compound, space group, theory, average volume per atom [A^3/atom], measured
Cs2AlH3, "Cmcm, #63", HSEsol, 26.2, -
KTeF5, "Pbcm, #57", r2SCAN meta-GGA, 17.3, volume 17.39 Å³/atom (diffraction)
NaBaP, "P-62m, #189", DFT (PBE), 28.7, volume 28.37 Å³/atom (diffraction)
BiBO3, P213, HSE06 hybrid DFT, 24.7, BiBO3 (P21/c): volume 13.07 Å³/atom (diffraction)